DFT results

compound, space group, case, expt., method, cell volume per atom [Å^3/atom]
Zr2TiO6, No. 164, at a pressure of 6 GPa, -, PET-MAD-S 1.6+D3(BJ) (machine-learned potential), 10
AuInO2, P63/mmc, -2.4% uniaxial strain along [11-20], -, DFT (PBEsol), 15
Ag2CuSn, No. 6, -, -, PET-MAD-S 1.6 (machine-learned potential), 17
SrCaAsI, No. 25, -, -, PBEsol+D3(BJ), 41
MnZn2Bi2O8, P21/c, -, -, PBE+U, 14
InAlTe3, P63/mmc, -, -, PET-OMat-S (machine-learned potential), 32
FeB-type MnB, -, biaxially strained by +1.5% in the (001) plane, "unstrained MnB (Pnma): volume 8.59 Å³/atom (300 K, diffraction)", SevenNet-0 (machine-learned potential), 8
InGaAlP3, No. 44, -, -, DFT (PBE), 23
MoReSe4, No. 187, -, -, PBE+D3(BJ), 19
Ta3SiGe4, No. 215, -, -, DFT (PBEsol), 24
YSc2In2N5, No. 160, "ε_[1-100] = +0.75%, uniaxial", -, DFT (PBE), 13
Hf6CN3, No. 6, -, -, PET-OMAD-S (machine-learned potential), 14
AuCuPb4Sn4, No. 5, -, -, PET-OMat-S (machine-learned potential), 28
RbCaInP2, No. 115, biaxially strained by -1.2% in the (001) plane, -, PBEsol+D3(BJ), 31
K2WF4Cl2, No. 123, -, -, DFT (PBE), 22
CuInSe2, No. 156, -, CuInSe2 (I-42d): volume 24.29 Å³/atom (diffraction), DFT-LDA, 23
B1 BaTe, -, -, volume 42.62 Å³/atom (diffraction), DFT (PBE), 44
BiSbTe3, No. 160, at a pressure of 4.5 GPa, -, PET-OMat-S+D3(BJ) (machine-learned potential), 30
YScSi2O7, No. 5, "C2 ordering, 100% unlike pairs", -, r2SCAN meta-GGA, 12
PtNiGeSi, No. 31, -, -, MACE-MPA-0 (machine-learned potential), 15
InGaSb2, No. 156, at a pressure of 6 GPa, -, DFT-LDA, 28
PdGeO2, R-3m, -2.4% biaxial strain in the (0001) plane, -, DFT (PBEsol), 12
zincblende SiGe, -, -, -, DFT (PBEsol), 21
FeB-type TiSi, No. 62, -, -, DFT (PBEsol), 15